At the HSE06 level, PbF2 (P-62m) shows a calculated smallest direct gap of 4.39 eV. When PbF2 (cubic, Fm-3m) is measured, the band gap is 5.0 eV. At the r2SCAN+rVV10 level, TlInF2 (C2/c) shows a calculated smallest direct gap of 0.63 eV. At the HSE06 level, SbSeI (F-43m) shows a calculated smallest direct gap of 2.07 eV. At the r2SCAN level, LiSrVO4 (C2/m) shows a calculated smallest direct gap of 4.01 eV. According to r2SCAN, ThFeAsN (P4/nmm) has a calculated smallest direct gap of 0.52 eV. At the r2SCANh level, Sr2TiO4 (Pnma) shows a calculated smallest direct gap of 5.22 eV, a calculated electronic band gap Eg with SOC included of 5.10 eV, a ρ_calc of 3.96 g/cm3 and a formation energy with respect to competing phases of 31 meV/atom. Experiment gives Sr2TiO4 (I4/mmm) a band gap of 3.25 eV (powder, photoelectrochemical photocurrent spectrum) and a density of 4.7 g/cm³. At the HSE06 level, NSe2Br3 (C2) shows a calculated smallest direct gap of 1.42 eV. At the r2SCAN+U level, Sr2Mn2AsF5 (I4mm) shows a calculated smallest direct gap of 2.31 eV. According to r2SCAN+U, Sr5Fe4O10 (I4/mmm) has a calculated smallest direct gap of 1.81 eV. According to HSE06, 2H-SiC (P63mc) has a calculated smallest direct gap of 5.06 eV. Experiment gives SiC (cubic, F-43m) a smallest direct gap of 6.0 eV (300 K). At the r2SCAN+U level, LiNiCrO3 (C2/m) shows a calculated smallest direct gap of 3.18 eV. At the r2SCAN level, K2PtTe (Cmcm) shows a calculated smallest direct gap of 0.63 eV. According to HSE06, Ac2MgSe4 (Pnma) has a calculated smallest direct gap of 3.52 eV, a ρ_calc of 5.44 g/cm3 and a formation energy with respect to competing phases of 50 meV/atom. According to r2SCAN, HgZrF6 (I4122) has a calculated smallest direct gap of 3.33 eV. According to r2SCAN+U, La2MgMnO6 (P21/c) has a calculated smallest direct gap of 2.96 eV. At the HSE06 level, LiYSiO4 (Pnma) shows a calculated smallest direct gap of 6.68 eV. At the HSEsol level, LuYCl3 (C2/m) shows a calculated smallest direct gap of 1.39 eV, a ρ_calc of 4.98 g/cm3 and a formation energy with respect to competing phases of -1 meV/atom. According to r2SCAN, Li5Fe2N4 (I222) has a calculated smallest direct gap of 0.52 eV. According to HSE06, SrAc2S4 (Cc) has a calculated smallest direct gap of 3.33 eV. At the HSE06 level, CuZn(OH)4 (Pm) shows a calculated smallest direct gap of 3.62 eV. According to rev-vdW-DF2, Tl2HgO2 (P21/c) has a calculated smallest direct gap of 1.21 eV. According to HSE06, ThHfBr2Cl6 (C2) has a calculated smallest direct gap of 3.12 eV. According to HSE06, Li2CO3 (P42mc) has a calculated smallest direct gap of 6.90 eV and a ρ_calc of 1.78 g/cm3. Experiment gives Li2CO3 (C2/c) an optical gap of 7.5 eV (roughly, between 7.1 and 7.6 eV by the onset's assumed shape, at 295 K, by reflection electron energy loss spectroscopy) and a density of 2.11 g/cm³ (273 K). At the r2SCAN+U level, Ag3Co2F7 (C2/m) shows a calculated smallest direct gap of 1.16 eV.